Computed values

At the r2SCAN+rVV10 level, SnP2O6F2 (P-3) shows a volume per atom of 13.1 Å3/atom. According to r2SCAN meta-GGA, NdP₃O₉ (No. 20) has a volume per atom of 13.5 Å3/atom. In experiments on NdP3O9 (C2221), the volume is 13.35 Å³/atom (diffraction). According to r2SCAN meta-GGA, ZnScInS₄ (No. 74) has a volume per atom of 21.1 Å3/atom. According to r2SCAN+rVV10, Ge2Se3 (R-3m) has a volume per atom of 22.1 Å3/atom. According to r2SCAN meta-GGA, GdBi₂O₄Br (No. 123) has a volume per atom of 17.7 Å3/atom. In the lab, it shows a volume of 17.40 Å³/atom (diffraction). At the r2SCAN meta-GGA level, La₄Cu₄O₄SeS₃ (No. 99) shows a volume per atom of 17.2 Å3/atom. According to r2SCAN meta-GGA, NiPt8 (I4/mmm) has a volume per atom of 14.9 Å3/atom. According to r2SCAN meta-GGA, NaBa₄CuO₄(CO₃)₂ (No. 121) has a volume per atom of 14.5 Å3/atom. According to r2SCAN meta-GGA, Sr₂CuGe₂O₇ (No. 113) has a volume per atom of 14.9 Å3/atom. At the r2SCAN meta-GGA level, Ag₂ZrF₆ (No. 136) shows a volume per atom of 16.8 Å3/atom. At the r2SCAN+U level, NiIr₂F₉ (No. 150) shows a volume per atom of 12.8 Å3/atom. According to r2SCAN meta-GGA, Zn₂GeSiP₄ (No. 82) has a volume per atom of 19.4 Å3/atom. At the r2SCAN+U level, SrWF₆ (No. 2) shows a volume per atom of 15.6 Å3/atom. According to r2SCAN+U, SmCrO₃ (No. 62) has a volume per atom of 11.3 Å3/atom. Measurements on SmCrO3 (Pm-3m) find a volume of 11.50 Å³/atom (diffraction). According to r2SCAN meta-GGA, BaBiO(AsO₄) (No. 2) has a volume per atom of 17.3 Å3/atom. According to r2SCAN meta-GGA, SrHfGeO₅ (No. 15) has a volume per atom of 14.0 Å3/atom.